DFT results

CoGeF8 (space group P-43m) (pH: 7) was studied in a Pourbaix diagram (r2SCAN+U, with tabulated energies of ions and oxides), where its Pourbaix decomposition energy at pH 7 and 1.23 V equals 0.90 eV atom⁻¹, its mole fraction of constituent elements other than O and H leached or evolved as gas at 1.23 V, pH 7 equals 90 % and its volume of oxygen-bearing solid decomposition products relative to the original volume at 1.23 V and pH 7 equals 0.2.
Within r2SCAN, gadolinium palladium selenide (Gd2PdSe4) (space group I-42d) is found to have a largest local moment of 6.98 Bohr magnetons, a volume magnetization μ_0M of 0.00 T and an E(lowest non-FM order) − E(FM) of -2 meV per magnetic atom.
Within rev-vdW-DF2, 1T-PdSe2 is found to have a ΔH_f of -0.31 eV atom⁻¹.
intermetallic Hf2VMo3 (space group R-3m) was studied in PBE, where its bulk modulus K equals 187 GPa.
copper sulfide (CuS) (space group P-3m1) was studied in r2SCAN+rVV10, where its atomic volume equals 16.1 A^3/atom. Experiment gives CuS (P63/mmc) a volume of 17.01 Å³/atom (diffraction).
Mo3Te3I (space group R-3) was studied in r2SCAN, where its magnetization M equals 0.00 Bohr magnetons per atom.
V2Cl5F (space group Fdd2) was studied in a study of an altermagnet's splitting in HSE06 (with r2SCAN's k-mesh correction), where its average altermagnetic spin splitting (HSE06) equals 0.038 eV.
Within r2SCAN+rVV10, RbAsF6 (space group R-3) is found to have a density of 3.98 g/cm3, a formation energy with respect to competing phases of -273 meV/atom and an E_coh per atom of 3.85 eV atom⁻¹.